According to LAK, Ga3AlNSb3 in R3m has a ΔE_f of 0.03 eV per atom.
According to MACE-MPA-0 (machine-learned potential), CaF2-type platinum dialuminide (+1% uniaxial strain along [111]) has a strain energy E_s of 0.644 meV per atom and a stress along the uniaxial loading direction (positive for tension) of 1.175 GPa.
At the vdW-DF level, stannite copper cadmium tin selenide (-1% uniaxial strain along [100]) shows a V/N of 27.7 Å³/atom. In the lab, unstrained Cu2CdSnSe4 (I-42m) shows a volume of 24.26 Å³/atom (diffraction).
At the LDA level, orthorhombic Ti2TaMoS8 in Pmm2, orthorhombic shows a density of states within about 0.4 eV of the Fermi energy of 0.487 states/eV per atom.